Calculated properties

ZrSnO$_4$ (C2/c) was studied in SevenNet-0 (machine-learned potential), where its cell volume per atom equals 12.0 Å^3/atom.

Co$_6$Pd$_2$Ni (C2/m) was studied in PET-OMat-S (machine-learned potential), where its cell volume per atom equals 11.9 Å^3/atom.

LaPd2Rh2Hg (Imm2) was studied in GGA-PBEsol, where its cell volume per atom equals 17.8 Å^3/atom.

Within r²SCAN, NbMo2Rh (Ama2) is found to have a cell volume per atom of 15.8 Å^3/atom.

Hf$_{10}$Ga$_6$C (P-31m) was studied in GGA-PBEsol, where its cell volume per atom equals 18.0 Å^3/atom.

Within SevenNet-l3i5 (machine-learned potential), SrAu$_2$Cu (R-3m) is found to have a cell volume per atom of 23.3 Å^3/atom.

Within r²SCAN, Cu2FeAlO4 (P-3m1) is found to have a cell volume per atom of 10.6 Å^3/atom.

K$_2$CdSiTe$_4$ (I-42m) was studied in GGA-PBEsol, where its cell volume per atom equals 31.8 Å^3/atom.

Within r²SCAN, ZrTaRu (I4mm) is found to have a cell volume per atom of 17.7 Å^3/atom.

Within SevenNet-0 (machine-learned potential), Co2RhPd12 (C2/m) is found to have a cell volume per atom of 14.9 Å^3/atom.

FeSi$_4$As$_2$P$_2$ (P1) was studied in GGA-PBEsol, where its cell volume per atom equals 16.6 Å^3/atom.

In$_7$GaAl$_2$P$_6$As$_4$ (C2) was studied in SG4, where its cell volume per atom equals 24.7 Å^3/atom.

Within Stillinger-Weber (force field), Zn$_3$S$_2$Se (P3m1) is found to have a cell volume per atom of 20.9 Å^3/atom.

Within HSE, MoRu$_2$Ni$_2$ (Fmm2) is found to have a cell volume per atom of 12.6 Å^3/atom.

Within GGA-PBEsol, Nb$_2$WCu$_2$Al$_4$ (Cm) is found to have a cell volume per atom of 14.8 Å^3/atom.

Within r²SCAN, NbIr2Cu (I4/mmm) is found to have a cell volume per atom of 14.5 Å^3/atom.

MgZrN2 (I41/amd) was studied in HSE, where its cell volume per atom equals 11.3 Å^3/atom.

Si2Te2I (P-1) was studied in r²SCAN+D3(BJ), where its cell volume per atom equals 35.6 Å^3/atom.

Hf$_2$ZrC$_2$N (Cm) was studied in SevenNet-l3i5 (machine-learned potential), where its cell volume per atom equals 12.5 Å^3/atom.

Ba$_3$SrCu$_2$As$_2$O$_2$ (Pm) was studied in r²SCAN, where its cell volume per atom equals 23.8 Å^3/atom.

When VSn2 (Fddd) is measured, the volume is 20.24 Å³/atom (diffraction). Within MACE-MPA-0 (machine-learned potential), VSn$_2$ (I4/mcm) is found to have a cell volume per atom of 20.3 Å^3/atom.

When KTlO (C2/m) is measured, the volume is 23.41 Å³/atom (diffraction). Within HSE, KTlO (C2/m) is found to have a cell volume per atom of 23.9 Å^3/atom.

Within MACE-MPA-0 (machine-learned potential), HfZrAsP (P-3m1) is found to have a cell volume per atom of 19.2 Å^3/atom.

Within HSE, Ir$_4$Rh$_4$Zn$_4$AlIn$_3$ (P-43m) is found to have a cell volume per atom of 14.6 Å^3/atom.